Formula	Symmetry	System	experimental value	Theory	Remark	Result
Zr2Nb3C2N3	I4mm	+1.5% biaxial strain in the (100) plane	-	r²SCAN	-	N(E) within ~0.2 eV of E_F 0.348 states/eV per atom; strain energy E_s 8.308 meV/atom; direction-averaged in-plane stress σ_ip (positive for tension) 7.314 GPa
Ga2AlSbAs2	P3m1	-	-	GGA-PBEsol	-	V/N 25 Å3/atom
BaPbSn2F8	-	sheet	-	HSE	-	theoretical E_gap 5.4 eV
HfZr2TiO8	No. 21	biaxially strained by +2.4% in the (001) plane	-	GGA-PBEsol	-	strain energy E_s 8.318 meV/atom; direction-averaged in-plane stress σ_ip (positive for tension) 4.319 GPa
GaAl3Sb2As2	R3m	-	-	GGA-PBEsol	-	Voigt–Reuss–Hill shear modulus 31.78 GPa; Young's modulus (Voigt–Reuss–Hill average) 80.89 GPa; stiffness matrix element C11 104.5 GPa; stiffness matrix element C12 38.69 GPa; stiffness matrix element C13 32.20 GPa; stiffness matrix element C33 119.2 GPa
Li4TaBiNb2O12	R3	+1.5% uniaxial strain along [0001]	-	SevenNet-l3i5 (machine-learned potential)	-	V/N 11 Å3/atom
CrN	No. 139	-4.5% (001) biaxial strain, out-of-plane dimension fixed	unstrained CrN (NaCl type): ordered moment 2.4 μB (for Cr, low temperature, neutron diffraction)	r²SCAN	-	N(E) within ~0.4 eV of E_F 0.365 states/eV per atom; largest local spin magnetic moment μ_spin 2.439 μB
delta-MoN	No. 186	-	volume 10.01 Å³/atom (diffraction)	PET-OMat-S (machine-learned potential)	-	V/N 10 Å3/atom
In3GaTe2Se2	No. 156	-4.5% [1-100] uniaxial strain, lateral dimensions fixed	-	PBE+D3(BJ)	-	lowest q = 0 optical phonon frequency ν_opt (minus sign if imaginary) 18.06 cm⁻¹
Ga6AsN5	No. 157	biaxially strained by +2.4% in the (0001) plane	-	GFN1-xTB (tight binding)	-	V/N 15 Å3/atom
Ru2SnSeS2	No. 7	+3% [010] uniaxial strain, lateral dimensions fixed	-	PET-MAD-S 1.6 (machine-learned potential)	-	strain energy E_s 12.60 meV/atom; axial stress under uniaxial loading (tensile positive) 7.198 GPa
YLuAl2O6	No. 164	uniaxial strain ε = +3.6% along [0001]	-	SCAN	-	V/N 12 Å3/atom
Mg2TiFe3O8	No. 15	-	-	PBE+U	-	enthalpy of formation -2.5 eV/atom
Co4Pd	No. 63	uniaxial strain ε = -3% along [100]	-	GGA-PBE	-	V/N 12 Å3/atom
Au2Ag	P63/mmc	-	-	GGA-PBEsol	-	ρ 16.22 g/cc; mean nearest-neighbour (NN) spacing 2.704 angstrom; lattice constant a 4.646 angstrom; c-axis length 5.496 angstrom; average Ag-site bond length (11 nearest neighbors) 2.875 angstrom
Li2SO3	Cc	-	-	LDA	-	lowest q = 0 optical phonon frequency ν_opt (minus sign if imaginary) 106.0 cm⁻¹; mean high-frequency relative permittivity 2.933; directionally averaged long-wavelength refractive index 1.713
Pb2ZrHfO6	No. 6	-	-	LDA	doubtful	electron effective mass 0.33 m_0
Sr2SnS4	No. 40	uniaxial strain ε = +1% along [100]	unstrained Sr2SnS4 (Ama2): volume 26.61 Å³/atom (diffraction)	GGA-PBEsol	-	V/N 26 Å3/atom
Zr3HfO8	Amm2	-	-	SevenNet-0 (machine-learned potential)	-	V/N 12 Å3/atom
MnFePd6	No. 123	-	-	MS2	-	N(E) within ~0.2 eV of E_F 0.646 states/eV per atom; spin polarisation near the Fermi level -26.56 %; largest local spin magnetic moment μ_spin 4.027 μB
GaSc5N6	No. 187	uniaxial strain ε = +3% along [0001]	-	r²SCAN	-	harmonic mean of the directional hole effective masses 0.308 m_0; strain energy E_s 8.718 meV/atom; axial stress under uniaxial loading (tensile positive) 7.150 GPa
β-Bi2Pd	-	-	-	LDA	-	lowest q = 0 optical phonon frequency ν_opt (minus sign if imaginary) 47.84 cm⁻¹
BaSrRu2O6	Amm2	+2.4% uniaxial strain along [100]	-	GGA-PBEsol	-	N(E) within ~0.2 eV of E_F 0.666 states/eV per atom; strain energy E_s 5.364 meV/atom; axial stress under uniaxial loading (tensile positive) 5.892 GPa
BaCaHf2O6	No. 38	-	-	SCAN	doubtful: it includes the strain energy of another functional's geometry	enthalpy of formation -3.7 eV/atom